Simulation summary

Within DFT (PBEsol), Ti2Mo2Ru [I4/mmm] is found to have a ΔH_f of -0.4 eV/atom.

Within mBEEF, tetragonal MnRu3V2 [#123] (remark: not the ground state; doubtful: it includes the strain energy of another functional's geometry) is found to have a ΔH_f of -0.4 eV/atom.

monoclinic Ca3Sr3Zn2 [#10] was studied in WC (remark: doubtful: it includes the strain energy of another functional's geometry), where its ΔH_f equals 0.0 eV/atom.

tetragonal KNi2S2 [#139] was studied in DFT (PBEsol), where its ΔH_f equals -0.7 eV/atom.

Sn7S5Se2 [C2/m] was studied in DFT (r2SCAN) (remark: doubtful: it includes the strain energy of another functional's geometry), where its ΔH_f equals -0.4 eV/atom.

orthorhombic SbScTe3 [#36] was studied in rev-vdW-DF2, where its ΔH_f equals -0.6 eV/atom.

Within vdW-DF-cx, hexagonal MgSi4Sr [#191] is found to have a ΔH_f of -0.2 eV/atom.

Within DFT-LDA, tetragonal NRu2 [#141] is found to have a ΔH_f of 0.3 eV/atom.

AgAuS [C2/c] was studied in rev-vdW-DF2, where its ΔH_f equals 0.0 eV/atom.

Within BEEF-vdW, tetragonal Ca2Ni3P4Pt [#115] (remark: doubtful: it includes the strain energy of another functional's geometry) is found to have a ΔH_f of -0.8 eV/atom.

Within SCAN, tetragonal F6K2LaNa [#127] (remark: doubtful: it includes the strain energy of another functional's geometry) is found to have a ΔH_f of -3.5 eV/atom.

cubic Br6GaW [#216] was studied in PET-MAD-S 1.6 (machine-learned potential), where its ΔH_f equals -0.6 eV/atom.

trigonal MgS3TeZn3 [#156] was studied in DFT (r2SCAN), where its ΔH_f equals -1.0 eV/atom.

Within DFT (PBEsol), Sb4Te3 [R-3m] is found to have a ΔH_f of -0.1 eV/atom.

Within rev-vdW-DF2, rhombohedral Cd2GeS6Sn [#146] is found to have a ΔH_f of -0.5 eV/atom.

Within DFT (PBEsol), tetragonal Hf2PdSb3 [#115] is found to have a ΔH_f of -0.5 eV/atom.

rhombohedral F6MoSb [#148] was studied in WC (remark: doubtful: it includes the strain energy of another functional's geometry), where its ΔH_f equals -2.2 eV/atom.

CaNiCoC2 [I-4m2] was studied in hybrid DFT (HSE06), where its ΔH_f equals 0.3 eV/atom.

Within PBEsol+SOC, tetragonal GaPd2 [#140] (remark: doubtful: it includes the strain energy of another functional's geometry) is found to have a ΔH_f of -0.5 eV/atom. Experimentally, GaPd2 (Pnma) has a formation enthalpy of -193.2 kJ/mol (powder, direct synthesis calorimetry).

SnSSe [P2] was studied in DFT (r2SCAN) (remark: doubtful: it includes the strain energy of another functional's geometry), where its ΔH_f equals -0.4 eV/atom.

Within DFT (PBEsol), rhombohedral Ag3Mn3Se8V [#166] is found to have a ΔH_f of -0.3 eV/atom.

Within DFT (PBEsol), rhombohedral thallium antimony ditelluride (TlSbTe2) [#160] is found to have a ΔH_f of -0.2 eV/atom.

La2Ni2SnSiC2 [P4mm] was studied in WC, where its ΔH_f equals -0.3 eV/atom.

Cd2HgS2Te [Cm] was studied in hybrid DFT (HSE06), where its ΔH_f equals -0.5 eV/atom.

Fe2Cu3Ge [P63/mmc] was studied in rev-vdW-DF2 (remark: doubtful: it includes the strain energy of another functional's geometry), where its ΔH_f equals 0.2 eV/atom.

Ni7Ga3 [C2/m] was studied in hybrid DFT (HSE06), where its ΔH_f equals -0.3 eV/atom.

monoclinic Cu2HgSe2Te2Ti [#5] was studied in DFT (r2SCAN), where its ΔH_f equals -0.4 eV/atom.

Within optPBE-vdW, SrPbF6 [R-3] is found to have a ΔH_f of -2.8 eV/atom.

Within MACE-MPA-0 (machine-learned potential), CaCo2AsP [I4mm] (remark: doubtful: it relaxed to a cell whose proportions differ from the given one's by over 8%) is found to have a ΔH_f of -0.7 eV/atom.

Li2C2N2SeS [P1] (P1 order with 56% unlike pairs) was studied in DFT (PBEsol) (remark: doubtful: the cell isn't fully relaxed), where its ΔH_f equals -0.3 eV/atom.

monoclinic N4Sc3V [#13] was studied in DFT (PBEsol), where its ΔH_f equals -1.9 eV/atom.

Within DFT-LDA, tetragonal tantalum monophosphide (TaP) [#109] is found to have a ΔH_f of -1.0 eV/atom.